First-principles data

Task: estimate the revPBE result for Cs4Te5Se [Cm] (remark: doubtful: it includes the strain energy of another functional's geometry).
Answer: formation energy -0.75 eV/atom

Q: What does AM05 give for palladium monoselenide [P6₃/mmc, No. 194] (remark: doubtful: it includes the strain energy of another functional's geometry)?
A: The formation energy is -0.28 eV/atom.

Task: estimate the PBE+D3(BJ) result for In₂Ga₃AlSb₂As₄ [Cm, No. 8].
Answer: formation energy -0.18 eV/atom

Task: estimate the r2SCAN+D3(BJ)-ATM result for CdZn₆O₇ [C2/m, No. 12].
Answer: formation energy -1.49 eV/atom

Task: estimate the PBEsol result for diplatinum silicide [I4/mmm, No. 139] (remark: doubtful: it includes the strain energy of another functional's geometry).
Answer: formation energy -0.68 eV/atom
Experiment gives it a formation enthalpy of -190 kJ/mol (298.15 K, calorimetry).

Q: What does LDA give for TiGaSb [Fdd2, No. 43] (remark: doubtful: it includes the strain energy of another functional's geometry)?
A: The formation energy is -0.39 eV/atom.

Q: What does SCAN give for Ba₄HfZrPb₂O₁₂ [I4/mmm, No. 139] (remark: doubtful: it includes the strain energy of another functional's geometry)?
A: The formation energy is -2.81 eV/atom.

Q: What does MACE-MPA-0+D3(BJ) (machine-learned potential) give for Ga₂Al₄P₂SbAs₃ [P1, No. 1]?
A: The formation energy is -0.38 eV/atom.